Calculated properties

C5 Ta4 Zr1 (C2/m, No. 12), titanium substitutional on tantalum (site 2 of 2), 1/12 substitution by optB86b-vdW (remark: doubtful: it includes the strain energy of another functional's geometry) -> substitution energy -0.81 eV
Al3 Rh1 (P4/mmm, No. 123), (110) surface, thickness t = 10.1 Å by WC -> surface energy 1.74 J/m2
Ge2 Hf1 O8 Zr1 (I-4, No. 82), neutral lithium interstitial defect, simulation box of 24 atoms by DFT (PBE) -> largest shift of a host atom 0.196 Å
hafnium zirconate (Pmmn, No. 59), (100) surface, thickness t = 5.4 Å by r2SCAN meta-GGA -> theoretical smallest direct gap 3.013 eV
C3 Hf4 N1 (Pm-3m, No. 221) by PET-MAD-S 1.6 (machine-learned potential) -> bulk modulus 222 GPa
Nb1 Sb1 Se4 (P2/m, No. 10) by DFT (PBE) -> density of states within about 0.2 eV of the Fermi level 0.208 states/eV per atom
alpha-quartz silicon(IV) oxide, (0001) surface, thickness t = 7.3 Å by HSE06@PBE -> theoretical smallest direct gap 5.557 eV; vs lab value: bulk SiO2 (P42/mnm): optical gap = 8.75 eV (single crystal, 290 K, optical absorption threshold)
caesium iodate (R3m, No. 160), neutral oxygen monovacancy, 35-atom cell, μi = μi(pure element) by r²SCAN+D3(BJ)-ATM (remark: doubtful: it includes the strain energy of another functional's geometry) -> defect formation energy 1.88 eV
Sc3Zr3FeTe2 (Amm2) by DFT (PBE) -> volume 21.5 Å³/atom
diamond-cubic germanium (Fd-3m, No. 227), (110) surface, 14.3 Å layer with hydrogen surface passivation by r2SCAN meta-GGA -> ionization energy 4.37 eV
Ge5 N8 Sn1 (Pm, No. 6) by DFT (PBE) -> lattice constant a 8.198 Å, lattice constant b 3.170 Å, lattice constant c 8.284 Å
Cr1 Nb1 Se4 (Pmn21, No. 31), 2D sheet, thickness 1 layer by rev-vdW-DF2 -> density of states within about 0.2 eV of the Fermi level 0.430 states/eV per atom, spin polarisation near the Fermi level 9.14 %, largest spin moment on one atom 2.466 μB